Simulation summary

Within PBEsol, LaTi2TaO8 in I-4m2 is found to have a volumetric mass density of 5.783 g/cm³, a mean NN distance of 1.881 Å, an a of 7.025 Å, a lattice parameter c of 6.326 Å and an average of the 4 shortest interatomic distances from the Ti site of 1.815 Å.
Within PBE, TaNb2C3 in Immm ((001) in-plane biaxial strain of +1.5%) is found to have a V/N of 11.5 A^3/atom.
MoCrTe4 in P-6m2 ([11-20], [1-100] shear strain component = +1.5%) was studied in rev-vdW-DF2, where its density of electronic states g(E) within roughly 0.2 eV on either side of the Fermi level equals 0.410 states/eV per atom, its spin polarization near the Fermi level equals 67.39 %, its maximum site-projected spin moment equals 2.309 μB, its strain energy equals 0.527 meV atom⁻¹ and its shear stress equals 0.467 GPa.
Ti3Cu2Ru in Pmmn was studied in MACE-MPA-0 (machine-learned potential), where its shear modulus (VRH average) equals 57.56 GPa, its Young's modulus (Voigt–Reuss–Hill average) equals 151.7 GPa, its Poisson's ratio νH in the Hill approximation equals 0.317, its longitudinal sound velocity vl (polycrystalline) equals 5.521 km/s, its transverse wave speed cT in a polycrystalline solid equals 2.856 km/s and its θD from the mean sound velocity equals 389.6 K.
Within WC, TiO2 in P42/nmc is found to have a theoretical band gap of 2.48 eV. Experiment gives TiO2 (anatase, I41/amd) a band gap of 3.2 eV.
BaSrRuO4 in I4mm was studied in LAK, where its density of electronic states g(E) within roughly 0.2 eV on either side of the Fermi level equals 0.199 states/eV per atom and its spin polarization near the Fermi level equals -98.13 %.
CdTiNSb in P3m1 was studied in PBE, where its a equals 4.126 Å, its lattice parameter c equals 6.343 Å, its volumetric mass density equals 5.257 g/cm³ and its mean NN distance equals 2.166 Å.
ordered Na0.5Li0.5Ta0.5Nb0.5O3 in R3 (-0.5% strain applied along the [1-100] axis) was studied in RPBE, where its theoretical band gap equals 3.15 eV.
MoSn2S6 in C2/m (-2.4% biaxial strain in the (001) plane) was studied in rev-vdW-DF2, where its distance from Sn to its farthest first-shell neighbor equals 2.646 Å and its out-of-plane strain normal to (001) equals 1.224 %.
Within HSE06@PBE, K6ZnTe4 in P6_3mc ((0001) in-plane biaxial strain of -1%) is found to have a theoretical band gap of 2.36 eV.
Bi2O2Se in R3m (lattice fixed to that of Bi2O2Te) was studied in HSE06@PBE, where its theoretical minimum direct energy gap equals 1.754 eV.
θ-Al2O3 in C2/m (at 10 GPa) was studied in optB88-vdW, where its hole eff. mass (directional harmonic avg.) equals 3.485 m_0.
Within HSE03, Ba8P4OH2 in I4/mmm is found to have a theoretical band gap of 1.07 eV.
Within r2SCAN, ordered Sn1.5Ge1.5N4 in R-3m is found to have a theoretical band gap of 0.94 eV.
Cd3HgS4 in P3m1 was studied in r2SCAN, where its hole eff. mass (directional harmonic avg.) equals 0.303 m_0.
Within PBE, ordered Mg0.5Zn0.5S0.75Se0.25 in Pm is found to have a formation energy of -1.04 eV atom⁻¹.
Fe6PtPd in P4/mmm was studied in PET-OMat-S (machine-learned potential), where its elastic stiffness constant C44 equals 69.33 GPa, its Poisson's ratio νH in the Hill approximation equals 0.370, its longitudinal sound velocity vl (polycrystalline) equals 4.109 km/s, its transverse wave speed cT in a polycrystalline solid equals 1.864 km/s and its θD from the mean sound velocity equals 266.2 K.
Within GLLB-SC, CdSnO2 in P4/nmm (at 3 GPa) is found to have a hole eff. mass (directional harmonic avg.) of 0.751 m_0.
Within PBE, Bh CoPt in P-6m2 (on the lattice of CoAg) is found to have a magnetic moment of 1.10 μ_B/atom. When unstrained CoPt (CuAu type, P4/mmm) is measured, the saturation moment per atom is 1 μB (0 K, ordered state).
cubic PbTiO3 in Pm-3m was studied in PBEsol, where its V/N equals 12.0 A^3/atom. In experiments on PbTiO3 (P4mm), the volume is 12.62 Å³/atom (298 K, diffraction).
Within LDA, NbN in I4_1md is found to have a formation energy of -1.55 eV atom⁻¹. Measurements on NbN (phase not stated) find a formation enthalpy of -235.1 kJ/mol (298 K).
B2 CoFe in Pm-3m ((001) in-plane biaxial strain of -2.4%) was studied in PBEsol, where its volumetric mass density equals 8.848 g/cm³, its mean NN distance equals 2.411 Å, its shortest center-to-vertex distance in the Fe coordination polyhedron equals 2.411 Å, its distance from Fe to its farthest first-shell neighbor equals 2.411 Å and its out-of-plane strain normal to (001) equals 3.126 %. In experiments on unstrained CoFe (wairauite, Pm-3m), the density is 8.23 g/cm³ (calculated from X-ray cell).
Within PBEsol, ordered Ge0.5Si2.5C in R3m ((0001) in-plane biaxial strain of +2%) is found to have a density of electronic states g(E) within roughly 0.2 eV on either side of the Fermi level of 0.211 states/eV per atom and a half-trace of the in-plane stress tensor (compression negative) of 0.208 GPa.
calcite CaCO3 ([1-100], [0001] shear strain component = +0.75%) was studied in WC, where its strain energy equals 0.073 meV atom⁻¹ and its shear stress equals 0.255 GPa.